Q: What does DFT (LDA) give for MnFe2Ga intermetallic (P4/mmm)?
A: The formation energy is -0.06 eV per atom.

Q: What does PET-OMAD-S (machine-learned potential) give for ZrTaNb6 intermetallic (Amm2) (sheared by +2.4% between the [001] and [010] axes)?
A: The energy relative to the unstrained cell is 0.416 meV/atom and the shear stress is 0.295 GPa.

Q: What does DFT (r2SCAN) give for UAsTe (P4/nmm)?
A: The magnetic moment is 0.86 μB per atom.
Experiment gives UAsTe (I4/mmm) a saturation moment per atom of 0.43 μB (magnetization).

Q: What does PET-OMat-S (machine-learned potential) give for VSe (vanadium(II) selenide) (P63/mmc) (+1% equibiaxial strain in (0001)) (remark: not the ground state)?
A: The energy relative to the unstrained cell is 1.688 meV/atom and the mean in-plane stress, positive in tension is 1.391 GPa.